Computed values

HSE run on Cd5Zn7Se8S4 in P1 finished: calculated band gap = 2.22 eV
HSE run on K12BaY13BiS25 in P1 finished: calculated band gap = 1.81 eV
r²SCAN run on Ba8Nb8C7N8 in P-4m2 finished: calculated band gap = 0.00 eV
HSE run on alpha-cadmium sulfate finished: calculated band gap = 5.33 eV
HSE run on HgTe4 in P3121 finished: calculated band gap = 1.17 eV
r²SCAN run on inverse perovskite Nd3SnN (remark: 4f levels left out) finished: calculated band gap = 0.00 eV
HSE run on Ca5Mg4(AsO4)6 in I4122 finished: calculated band gap = 5.20 eV
HSE run on CaMn2AsN in Cmcm finished: calculated band gap = 1.47 eV
r2SCAN+U run on CaFe15InSi15O48 in P1 finished: calculated band gap = 0.69 eV
HSE run on Si2BAs in I-42d finished: calculated band gap = 0.63 eV
HSE run on RbAu(OH)4 in I222 finished: calculated band gap = 4.51 eV
r²SCAN run on chromium molybdate in R-3 finished: calculated band gap = 2.51 eV
HSE run on nickel gallate in Imma finished: calculated band gap = 3.07 eV; vs measured: NiGa2O4 (alloy, Fd-3m): band gap = 3.8 eV (film, spectroscopic ellipsometry)
HSE run on Cd2Zn2TeSe3 in C2 finished: calculated band gap = 1.78 eV
HSE run on LuAgS2 in P3m1 finished: calculated band gap = 3.13 eV
r2SCANh run on BaLaCuTiO6 in P4/mmm finished: calculated band gap = 0.83 eV